Computed values

MnFeCo2 in No. 123
functional: r2SCAN meta-GGA
net spin moment: 2.31 μB per atom

Ca2AuSb in No. 225
functional: DFT (PBE)
net spin moment: 0.00 μB per atom

LaMgZn2 in No. 225
functional: r2SCAN meta-GGA
shear elastic modulus: 33.4 GPa
elastic modulus: 84 GPa

TiB in No. 166
functional: r2SCAN meta-GGA
mean atomic volume: 11.1 Å³ per atom
experimental value: TiB (Pnma): volume = 10.67 Å³/atom (diffraction)

Pb2TiTcO6 in No. 148
functional: r2SCAN meta-GGA
volumetric mass density: 8.78 g/cc
E_hull (compound itself excluded from the hull): 11 meV atom⁻¹
crystal binding energy relative to isolated atoms: 5.37 eV per atom

TaNbReB in No. 63
functional: r2SCAN meta-GGA
volumetric mass density: 14.22 g/cc
crystal binding energy relative to isolated atoms: 7.62 eV per atom
total DOS at the Fermi energy: 0.279 per eV per atom

Li2Fe4MoO8 in C2/m
functional: r²SCAN+U
maximum magnetic moment on an individual atom: 3.97 μ_B
magnetisation μ0M: 1.21 T
E(lowest non-FM order) − E(FM): -49.6 meV per magnetic atom

Ba2PdZn3As4 in No. 115, no spin
functional: r²SCAN+rVV10
mean atomic volume: 22.4 Å³ per atom

MnFeIr4 in No. 123, double counting: fixed, kelvin: 600
functional: PBEsol+DMFT at 600 K with a fixed double counting
magnetic-ion character at the poorer band edge in DMFT, set to 0 if gapless or if a wide band determines the gap: 0.0 %

Sr2FeInO5 in Ima2
functional: r²SCANh
net spin moment: 0.00 μB per atom

Lu2Ni3Ga in No. 166
functional: r2SCAN meta-GGA
formation energy: -0.55 eV per atom

KV2SiO6 in Cc
functional: r²SCAN+U
net spin moment: 0.30 μB per atom

W4CoB in I422, (001) surface
functional: r2SCAN meta-GGA
surface energy γ: 3.23 J/m2

PtZrS2 in No. 156
functional: r2SCAN meta-GGA
net spin moment: 0.00 μB per atom

LiVNi4Ga4 in No. 166
functional: r2SCAN meta-GGA
shear elastic modulus: 64 GPa
elastic modulus: 167 GPa

Cd2Os(CN)6 in No. 148
functional: r2SCAN meta-GGA
volumetric mass density: 3.39 g/cc
E_hull (compound itself excluded from the hull): 209 meV atom⁻¹
crystal binding energy relative to isolated atoms: 5.45 eV per atom

Ca5IrCd4 in No. 2
functional: r2SCAN meta-GGA
formation energy: -0.35 eV per atom

KFeCl4 in No. 6
functional: r²SCAN+U+rVV10
formation energy: -1.47 eV per atom

NaTaN2 in No. 166
functional: r²SCANh
calculated band gap: 2.25 eV

NaMo3S3 in No. 176
functional: r2SCAN meta-GGA
mean atomic volume: 19.5 Å³ per atom

Mg2ZnP2 in P-3m1
functional: r2SCAN meta-GGA
mean atomic volume: 18.3 Å³ per atom

Cs2RbYF6 in No. 14
functional: r2SCAN meta-GGA
calculated lowest direct bandgap: 7.36 eV

FeNbI6 in No. 5
functional: r²SCAN+U+rVV10
maximum magnetic moment on an individual atom: 3.59 μ_B
magnetisation μ0M: 0.12 T
E(lowest non-FM order) − E(FM): -3.9 meV per magnetic atom

NiPdP in No. 189
functional: r2SCAN meta-GGA
volumetric mass density: 8.70 g/cc
E_hull (compound itself excluded from the hull): 47 meV atom⁻¹
crystal binding energy relative to isolated atoms: 4.51 eV per atom
total DOS at the Fermi energy: 0.62 per eV per atom